Computed values

| compound | space group | system | theory | remark | result | experiment |
|---|---|---|---|---|---|---|
| Li3FrS2 | P-3m1 | +2% biaxial (10-10) strain at constant perpendicular cell length | r²SCAN+D4+SOC | - | strain energy per atom 1.491 meV/atom; mean biaxial stress (tension positive) 0.342 GPa | - |
| Mg2HfTiO6 | R3 | - | HISS | - | calculated band gap Eg 6.21 eV | - |
| Ni2GeO6 | C2/m | - | ωB97X | - | calculated band gap Eg 7.55 eV | - |
| LaPtAl4Ge2 | R-3m | - | optPBE-vdW | - | atomic volume 20.9 Å3/atom | - |
| Al2GaBN4 | I-4 | under 4 GPa | PBEsol | - | wavenumber of the lowest-lying optical phonon at the Brillouin zone centre (negative if imaginary) 284.9 cm⁻¹; Tr(κL)/3 at 300 K 77.96 W/(m·K); κL perpendicular to c at 300 K 81.22 W/(m·K); lattice thermal conductivity κL along c at 300 K 71.44 W/(m·K); mean κ_lat of the monoisotopic crystal at T = 300 K 83.16 W/(m·K) | - |
| Zn2Pt2Rh2NbTi | C222 | - | PBEsol | - | compression modulus 226 GPa | - |
| SnRh2Y | I4/mmm | under +3% shear between [110] and [001] | HSE06 | - | wavenumber of the lowest-lying optical phonon at the Brillouin zone centre (negative if imaginary) 120.3 cm⁻¹ | - |
| RhNi2Al3 | P-3m1 | - | SevenNet-l3i5 (machine-learned potential) | - | elastic constant C44 30.16 GPa; Poisson's ratio νH in the Hill approximation 0.396; longitudinal wave speed cL in a polycrystal 5.700 km/s; polycrystalline transverse sound velocity 2.369 km/s; Debye temperature ΘD from the average sound velocity 342.4 K | - |
| TiIrSi2 | Pmc21 | - | r2SCAN | - | a-axis length 3.835 Å; cell length b 4.636 Å; unit-cell parameter c 6.346 Å; volumetric mass density 8.720 g/cm3; nearest-neighbor distance averaged over all atoms 2.390 Å | - |
| AuLiZr2 | P4/mmm | - | PET-MAD-S 1.6 (machine-learned potential) | doubtful: it relaxed to a cell whose proportions differ from the given one's by over 8% | elastic constant C44 54.98 GPa; Poisson's ratio νH in the Hill approximation 0.377; longitudinal wave speed cL in a polycrystal 4.183 km/s; polycrystalline transverse sound velocity 1.857 km/s; Debye temperature ΘD from the average sound velocity 234.1 K | - |
| AgSbO2 | C2/c | in the unit cell of NaSbO2 | r2SCAN | - | static dielectric constant ε0 21.2 | - |
| TaNbPd4 | Pmmm | - | PBEsol | without LO-TO splitting | highest optical phonon frequency at Γ 206 cm⁻¹ | - |
| Rh2FeSc3 | P4/mmm | - | PET-OMat-S (machine-learned potential) | without LO-TO splitting | highest optical phonon frequency at Γ 283 cm⁻¹ | - |
| CuIr2Sc3 | P4/mmm | - | LDA | doubtful | electronic density of states near the Fermi level (within about 0.2 eV) 0.494 states/eV per atom | - |
| Ca2AsH | P-3m1 | - | r2SCAN | - | wavenumber of the lowest-lying optical phonon at the Brillouin zone centre (negative if imaginary) -482.6 cm⁻¹ | - |
| Al3InAsSb3 | R3m | - | PET-OMAD-S (machine-learned potential) | without LO-TO splitting | highest optical phonon frequency at Γ 340 cm⁻¹ | - |
| CaAl2O4 | P21/m | - | LDA | - | calculated band gap Eg 4.97 eV | - |
| GaInSeTe | P3m1 | - | LDA | - | VRH shear modulus G 16.05 GPa; VRH-averaged elastic modulus E 40.80 GPa; elastic constant C11 72.25 GPa; elastic constant C12 21.68 GPa; elastic constant C13 14.24 GPa; elastic constant C33 38.03 GPa | - |
| SnGeSSe | Pmn21 | - | r2SCAN | doubtful: it includes the strain energy of another functional's geometry | ΔHf -0.35 eV per atom | - |
| In4P3Sb | I-42m | - | PBEsol | without LO-TO splitting | highest optical phonon frequency at Γ 318 cm⁻¹ | - |
| YIn5O9 | Cm | - | PBEsol | - | average electron effective mass 0.20 m_0 | - |
| BaMn2Sb2 | I4/mmm | +3% uniaxial strain along [100] | HSE06 | not the ground state; doubtful | atomic volume 30.1 Å3/atom | - |
| LiKF2 | C2/m | - | HSE06 | - | ΔHf -2.84 eV per atom | - |
| ZrS2 | R-3m | at 0.5 GPa | HSE06+D3(BJ) | without LO-TO splitting | highest optical phonon frequency at Γ 342 cm⁻¹ | ZrS2 (P-3m1) at ambient pressure: highest zone-centre phonon = 335 cm⁻¹ (Raman at room temperature) |